Computed values

When LiHfRhSn [F-43m] is calculated with MGGAC, the hole eff. mass (directional harmonic avg.) is 0.579 mₑ. When Sn₅Zn₂Hf₄ [P2/m, No. 10] is calculated with HISS, the volume per atom is 21.1 Å^3/atom. We ran PBEsol on ZrNb₂VSi₄ [Pmmm, No. 47] (external pressure of 12 GPa) and found that its mean density of states in a window of roughly ±0.2 eV centred on EF is 0.548 states/eV per atom. When Au2Ag3 [R-3m] is calculated with SCAN, the mean density of states in a window of roughly ±0.2 eV centred on EF is 0.265 states/eV per atom. When B2 LuZn [Pm-3m] (-0.8% biaxial strain in the (001) plane) is calculated with r2SCAN, the volume per atom is 20.7 Å^3/atom. In experiments on unstrained LuZn (Pm-3m), the volume is 21.27 Å³/atom (diffraction). We ran BEEF-vdW on Pd₅IrSi₃ [I4̄m2, No. 119] and found that its mean density of states in a window of roughly ±0.2 eV centred on EF is 0.356 states/eV per atom. We ran LDA on VNbSSe₃ [P3m1, No. 156] and found that its mean density of states in a window of roughly ±0.2 eV centred on EF is 0.708 states/eV per atom, its highest spin moment of any atom is 0.000 Bohr magnetons and its spin polarisation of the electronic states near the Fermi level is -2.24 %. When SnMnAgTlBr₆ [R3, No. 146] is calculated with PBEsol, the strong-absorption onset (α = 10 μm⁻¹) is 2.377 eV, the reflectivity at 589 nm is 25.38 %, the index of refraction at 589 nm is 3.030, the imaginary part of the refractive index at 589 nm is 0.017, the index of refraction at 193 nm is 1.749 and the imaginary part of the refractive index at 193 nm is 1.453. When Sn₃Pd₃Cu₄ [P3m1, No. 156] is calculated with r2SCAN (remark: doubtful), the mean density of states in a window of roughly ±0.2 eV centred on EF is 0.446 states/eV per atom. We ran AM05 on Cu₂Ni₅Cr [I4/mmm, No. 139] and found that its mean density of states in a window of roughly ±0.2 eV centred on EF is 1.181 states/eV per atom, its spin polarisation of the electronic states near the Fermi level is 31.17 % and its highest spin moment of any atom is 1.376 Bohr magnetons. When Co₃Mo [P6̄m2, No. 187] is calculated with LDA, the net magnetization is 0.81 μB/atom. When CoCu₂Ba₂O₂Se₂ [I4/mmm, No. 139] is calculated with PBEsol, the frequency of the lowest Γ-point optical mode (negative values denote imaginary frequencies) is 61.06 cm^-1.